SevenNet-l3i5 (machine-learned potential) run on MoPt2 (Immm) finished: volume = 15.5 Å³ per atom; vs experiment: volume 15.06 Å³/atom (diffraction)
HSE06 hybrid DFT run on triclinic Zn5HgSe6 (P1, #1) finished: onset of strong absorption (10 per μm) = 2.835 eV, reflectance at 589 nm = 27.92 %, refractive index at 589 nm = 3.232, extinction coefficient at 589 nm = 0.163, refractive index at 193 nm = 2.063, extinction coefficient at 193 nm = 2.196
DFT-LDA run on C10F22 (P-1) (remark: doubtful) finished: hole mass (harmonic mean over directions) = 4.648 m_e
r2SCAN meta-GGA run on monoclinic Hg3Zn4Te7 (Cm, #8) finished: bulk modulus = 45 GPa
MS-PBEl run on hexagonal Zr2CoAs2 (P63/mmc, #194) finished: formation energy = -1.02 eV per atom
SG4 run on orthorhombic Ba3SiS (Imma, #74) finished: electron effective mass = 0.48 electron masses
GGA-PBEsol run on monoclinic Zn2ScAl3O8 (Cm, #8) finished: formation energy = -2.70 eV per atom
HSE06 hybrid DFT run on trigonal SrRuFeO6 (P-31c, #163), -4.5% equibiaxial strain in (0001), other strain components zero finished: magnetic moment = 0.67 μB per atom
MACE-MPA-0 (machine-learned potential) run on Nb3Ru2Mo4 (P-3m1) finished: bulk modulus = 275 GPa
r2SCAN+rVV10 run on MoS3 (Pnma), -1.2% biaxial strain in the (001) plane finished: volume = 24.1 Å³ per atom
GGA-PBEsol run on orthorhombic SrPb4Se4S (Immm, #71), (100)-plane biaxial strain: -2% finished: energy relative to the unstrained cell = 7.509 meV/atom, mean in-plane stress, positive in tension = -2.157 GPa
GGA-PBEsol run on rhombohedral TiPt2Al4 (R-3m, #166), (11-20)-plane biaxial strain: -0.75% finished: volume = 15.5 Å³ per atom